Calculated properties

compound  symmetry  case  experimental value  functional  remark  E_f [eV/atom]
O₆TeW  #4  -  -  r2SCAN meta-GGA  -  -1.59
Ga2AlP3  P3m1  -  -  DFT (PBEsol)  -  -0.46
NbTeSe  -  sheet  -  MACE-MPA-0 (machine-learned potential)  -  -0.68
NaAu₂N (sodium gold nitride)  #123  -  -  SevenNet-l3i5 (machine-learned potential)  -  0.31
Mn₃Fe₃Sn₂ intermetallic  #187  -  -  DFT (PBE)  doubtful: it includes the strain energy of another functional's geometry  0.12
CaHfNbO₆Rb  #216  -  -  MACE-MPA-0 (machine-learned potential)  -  -2.97
LiBF4  Cmcm  -  LiBF4 (P3121): formation enthalpy = -1838.4 kJ/mol (298 K)  SevenNet-0+D3(BJ) (machine-learned potential)  -  -2.94
InGaAlP₃ (indium gallium aluminum phosphide)  #186  -  -  DFT (PBEsol)  -  -0.36
HfWV₂O₈ (hafnium tungsten vanadium oxide)  #65  ferromagnetic order  -  DFT-LDA  doubtful: it includes the strain energy of another functional's geometry  -2.85
GaSb (gallium antimonide)  #205  -  GaSb (F-43m): formation enthalpy = -41.9 kJ/mol  DFT-LDA  doubtful: it includes the strain energy of another functional's geometry  -0.04
Ge8SSe7  Pm  -  -  DFT-LDA  doubtful: it includes the strain energy of another functional's geometry  -0.22
PtNiAl  P3m1  -  -  r2SCAN+rVV10  doubtful: it includes the strain energy of another functional's geometry  -0.43